formula & symmetry & case & theory & remark & result & measured \\
\hline
ordered CGe$_{3.5}$Si$_{1.5}$ & P3m1 & - & PET-OMat-S (machine-learned potential) & - & E$_{form}$ 0.41 eV/atom & - \\
ordered Mg$_{0.5}$Cd$_{0.5}$S$_{0.25}$Se$_{0.75}$ & P3m1 & - & GGA-PBEsol & without LO-TO splitting & highest optical phonon frequency at Γ 349 cm⁻¹ & - \\
YGa & Cmcm & - & DFT-LDA & - & atomic volume 22.5 Å³ per atom & volume 23.79 Å³/atom (diffraction) \\
RbHg$_{4}$P$_{2}$Bi & R$\bar{3}$m & - & optB86b-vdW & - & computed bandgap energy 0.00 eV & - \\
BaZn2Ni & R-3m & - & r²SCAN & - & (ρλ)_ab 11.17 10⁻¹⁶ Ω m²; ρλ figure of merit for c-axis transport 35.88 10⁻¹⁶ Ω m² & - \\
V$_{3}$CrB$_{2}$ & Fmm2 & - & GGA-PBEsol & - & E$_{form}$ -0.56 eV/atom & - \\
GeSi$_{2}$ & P3m1 & - & PET-OMat-S (machine-learned potential) & - & E$_{form}$ 0.02 eV/atom & - \\
ordered Hf$_{0.5}$Zr$_{0.5}$RhAs & R3m & - & GGA-PBEsol & doubtful & static dielectric constant κ 22.6 & - \\
CH$_{3}$Cl & Cmc2$_{1}$ & - & GLLB-SC & - & computed smallest valence-to-conduction band gap at the same k-point 9.283 eV & - \\
Zr4FeNi & P4/mmm & - & PET-OMat-S (machine-learned potential) & - & elastic stiffness coefficient c$_{44}$ 29.38 GPa; Poisson's ratio (Voigt–Reuss–Hill average) 0.360; polycrystalline longitudinal sound velocity 4.699 km/s; transverse sound velocity v$_{t}$ of the polycrystalline aggregate 2.200 km/s; Debye temperature from elastic wave velocities 279.5 K & Zr2Ni0.5Fe0.5 (alloy, I4/mcm): Debye temperature 232 K (calorimetric, T^3 term of low-temperature heat capacity in 9 T) \\
PNSe & P3$_{2}$ & - & AM05 & - & m$_{e}$* 0.92 mₑ & - \\
Cs$_{2}$KWF$_{6}$ & Fm$\bar{3}$m & - & r2SCAN+D3(BJ)+SOC & - & electronic density of states near the Fermi level (within about 0.2 eV) 1.075 states/eV per atom & - \\
Pb$_{2}$Ag$_{2}$SeTeF$_{2}$ & P4mm & - & r²SCAN & - & m$_{e}$* 0.57 mₑ & - \\
ordered Mg$_{0.5}$Cd$_{0.5}$Y & P4mm & - & vdW-DF & doubtful: it includes the strain energy of another functional's geometry & E$_{form}$ -0.16 eV/atom & - \\
ordered Zr$_{0.5}$Ti$_{0.5}$O$_{2}$ & I4$_{1}$md & - & GGA-PBEsol & doubtful: two programs disagree under PBEsol & softest optical mode frequency at q = 0 (negative if unstable) 60.61 cm⁻¹ & - \\
CuInTe$_{2}$ (copper indium ditelluride) & Pmn2$_{1}$ & - & GGA-PBEsol & - & computed bandgap energy 0.00 eV & CuInTe2 (I-42d): band gap 0.95 eV \\
MgSb$_{2}$ & Pna2$_{1}$ & - & optPBE-vdW & - & E$_{form}$ -0.16 eV/atom & - \\
AgZn$_{2}$Ga & R3m & applied [1$\bar{1}$00]–[11$\bar{2}$0] shear of +1.12% & GGA-PBEsol & - & softest optical mode frequency at q = 0 (negative if unstable) 55.42 cm⁻¹ & - \\
Ni2GeO4 & Fd-3m & +2% biaxial strain in the (001) plane & r2SCAN+rVV10 & - & net spin moment 0.57 Bohr magnetons per atom & - \\
BVO$_{4}$ & I4$_{1}$/amd & - & GGA-PBEsol & - & softest optical mode frequency at q = 0 (negative if unstable) 135.9 cm⁻¹ & - \\
cubic CaSiO3 perovskite & Pm-3m & +3% biaxial strain in the (110) plane & HSE & - & computed bandgap energy 5.01 eV & - \\
ordered BaSb$_{1.5}$As$_{0.5}$Bi & P1 & - & PET-OMat-S (machine-learned potential) & - & E$_{form}$ -0.44 eV/atom & - \\
TaHfWMo & P4mm & - & GGA-PBEsol & without LO-TO splitting & highest optical phonon frequency at Γ 208 cm⁻¹ & - \\
LiIrSe2 & R-3m & -3% biaxial strain in the (11-20) plane & DFT-LDA & - & energy difference ΔE with respect to the unstrained lattice 11.71 meV/atom; avg. in-plane stress (+ = tension) -3.793 GPa & - \\
SrBi2O6 & P-31m & - & PBEsol+D3(BJ) & - & computed bandgap energy 1.32 eV & band gap 1.93 eV (PbSb2O6 type) \\
LaSiAl & P6$_{3}$/mmc & in the LaGaAl lattice & GGA-PBEsol & - & direction-averaged ω$_{p}$ 2.307 eV; ω$_{p}$ (basal plane) 2.512 eV; orientation-averaged ρλ product 43.36 10⁻¹⁶ Ω m²; (ρλ)_ab 37.74 10⁻¹⁶ Ω m²; ρλ figure of merit for c-axis transport 61.80 10⁻¹⁶ Ω m² & unstrained LaSiAl (I41md): plasma energy 1.49 eV (single crystal, 295 K, infrared reflectivity) \\
Fe$_{3}$Co$_{4}$Ge & P4/mmm & under 8 GPa & HSE & without LO-TO splitting & highest optical phonon frequency at Γ 320 cm⁻¹ & - \\
ordered Ge$_{0.4}$Si$_{0.6}$ & Cm & - & GGA-PBEsol & without LO-TO splitting & highest optical phonon frequency at Γ 488 cm⁻¹ & - \\
BeZn$_{3}$S$_{4}$ & I$\bar{4}$2m & - & PET-OMat-S (machine-learned potential) & - & softest optical mode frequency at q = 0 (negative if unstable) 102.0 cm⁻¹ & - \\
LaCoNiP$_{2}$ & I$\bar{4}$m2 & (001) biaxial strain, ε = -1% & r²SCAN & without LO-TO splitting & highest optical phonon frequency at Γ 365 cm⁻¹ & - \\
CaAg$_{2}$ & Imma & (010) biaxial strain, ε = -3% & r²SCAN & - & maximum distance from Ag to its first-shell neighbors 3.383 Å; ε$_{zz}$ (z normal to the (010) plane) 2.828 % & - \\
Ba$_{2}$Er$_{2}$O$_{5}$ & C2/m & (010) biaxial strain, ε = +1.5% & HSE & - & net spin moment 0.67 Bohr magnetons per atom & - \\